2H-ZnS by DD-r2SCANH → computed largest energy gap near the Fermi level 3.938 eV, computed E_LUMO − E_HOMO 3.938 eV [measured: band gap 3.91 eV (2H, 2 K, gap at Gamma)]
KNbO3 (Amm2), As substituting for O (6-fold site), 1 in 18 by HISS → computed largest energy gap near the Fermi level 1.701 eV, computed E_LUMO − E_HOMO 1.701 eV, total spin moment per cell 1 Bohr magnetons, largest local spin magnetic moment μ_spin 0.450 Bohr magnetons
Cd5S2Se2Te (Cm) by EV93 → computed largest energy gap near the Fermi level 1.017 eV, computed E_LUMO − E_HOMO 1.017 eV
NaLiSn2Br6 (R3), neutral vacant bromine site (Va_Br) (site 2 of 2), periodic cell with 30 atoms by HSE → computed largest energy gap near the Fermi level 1.191 eV, computed E_LUMO − E_HOMO 1.014 eV, total spin moment per cell 1 Bohr magnetons, largest local spin magnetic moment μ_spin 0.273 Bohr magnetons
K6MnTe4 (P63mc), neutral Te vacancy (7-fold site), 44-atom cell by r²SCAN → computed largest energy gap near the Fermi level 1.254 eV, computed E_LUMO − E_HOMO 0.571 eV
Bi2Sb2S3Te3 (C2/m), neutral vacant sulfur site (Va_S) (6-fold site), periodic cell with 30 atoms by r2SCAN0 (remark: doubtful) → computed largest energy gap near the Fermi level 0.829 eV, computed E_LUMO − E_HOMO 0.829 eV
cubic TlMnCl3, indium-on-manganese substitution (In_Mn), 1-in-6 replacement by HSE (remark: doubtful: the moment doesn't fit the electron count, so bands are partly filled on this k-mesh) → computed largest energy gap near the Fermi level 1.382 eV, computed E_LUMO − E_HOMO 0.000 eV, total spin moment per cell 4.5 Bohr magnetons, largest local spin magnetic moment μ_spin 4.536 Bohr magnetons
IrGaS (Pmn21), Cl substituting for S, 1 in 8 by HSE → computed largest energy gap near the Fermi level 0.412 eV, computed E_LUMO − E_HOMO 0.000 eV
Sr2SnO4 (Cmce), sulfur-on-oxygen substitution (S_O) (4-fold site), 1-in-16 replacement by rMGGAC → computed largest energy gap near the Fermi level 3.234 eV, computed E_LUMO − E_HOMO 3.234 eV [measured: undoped Sr2SnO4 (Cmce): optical gap 4.6 eV (roughly, at an unstated temperature, by optical absorption)]
K2PbZrSe4 (P2/m), silver-on-potassium substitution (Ag_K) (site 1 of 2), 1-in-8 replacement by MGGAC → computed largest energy gap near the Fermi level 0.762 eV, computed E_LUMO − E_HOMO 0.762 eV
Pb4Sn2S5Se (Pm), phosphorus-on-sulfur substitution (P_S) (site 1 of 5), 1-in-20 replacement by HSE → computed largest energy gap near the Fermi level 0.348 eV, computed E_LUMO − E_HOMO 0.000 eV
rhombohedral CdSnO3 by PBEsol+U → computed largest energy gap near the Fermi level 1.039 eV, computed E_LUMO − E_HOMO 1.039 eV [measured: band gap 3.07 eV (ilmenite)]